## RuIrBr6 in P-31m, neutral Ir interstitial, 24-atom cell, from the pure elements
vdW-DF-cx results
remark: doubtful: it includes the strain energy of another functional's geometry
energy of formation: 3.4 eV

## β-gallium nitride, C on the N site (CN), 1 out of 16
LDA results
remark: doubtful
substitutional energy: 4.1 eV

## MgCdZn$_2$O$_4$ in Amm2
vdW-DF results
calculated minimum direct band gap: 1.023 eV

## HfCoNiSi$_2$(100) surface in I$\bar{4}$m2, slab thickness = 7.5 Å
r2SCAN results
work function φ: 4.5 eV

## theta-Al2Cu in I4/mcm, (100) surface, 9.1 Å film
PBE results
average nearest-neighbor distance: 2.493 angstrom
film thickness t from the outermost nuclear positions: 7.280 angstrom
minimum interatomic distance: 2.443 angstrom

## SbNbS$_4$ in P$\bar{6}$m2, Ge on the Sb site (GeSb), 25% Ge-doped
optB86b-vdW results
D(E) averaged from about 0.4 eV below to about 0.4 eV above E$_F$: 0.586 states/eV per atom

## ordered In₀.₂₅Ga₀.₂₅Al₀.₅N in Cm, #8, (010)-oriented surface, 8.1-Å-thick slab
HSE06@PBE results
calculated bandgap: 2.6 eV

## CoCu$_2$(100) surface in I4/mmm, slab thickness = 6.1 Å
PET-OMat-S (machine-learned potential) results
E$_{surf}$: 1.9 J/m²

## Pd2GeSi in P21, (001) surface, 10.7 Å film
PBE results
remark: doubtful: the cells may differ in a second way, such as a distortion that only some of them made, so their differences needn't come from the stated change
D(E) averaged from about 0.2 eV below to about 0.2 eV above E$_F$: 0.291 states/eV per atom

## PbSiGe$_2$ in R3m
PBE results
average volume per atom: 27 A^3/atom

## ordered Zr$_{0.5}$Ti$_{0.5}$N in R$\bar{3}$m, neutral N vacancy (VN), 28 atoms per supercell, pure elements as reference
LDA results
energy of formation: 3.5 eV

## Ni$_3$Bi$_4$(001) surface in C2/m, slab thickness = 10.9 Å
r2SCAN+rVV10 results
calculated bandgap: 0.0 eV

## CaNi$_2$Si$_2$ in I4/mmm
MACE-MPA-0 (machine-learned potential) results
formation energy per atom: -0.6 eV atom⁻¹

## AlGa$_2$N$_3$ in Imm2, neutral Al vacancy (VAl), calculated in a cell of 30 atoms
PBEsol+D3 results
net spin magnetic moment per cell: 3 μB
maximum local spin moment: 0.629 μB

## rubidium fluorosilicate (Rb$_2$SiF$_6$) in Fm$\bar{3}$m, (110) surface plane, slab thickness = 9.1 Å
SevenNet-l3i5 (machine-learned potential) results
E$_{surf}$: 0.2 J/m²

## ThOSe in P4/nmm, (100) surface, 6.0 Å film
LDA results
calculated bandgap: 1.9 eV
observed: bulk ThOSe (P4/nmm): band gap = 1.65 eV (single crystal, single-crystal optical absorption)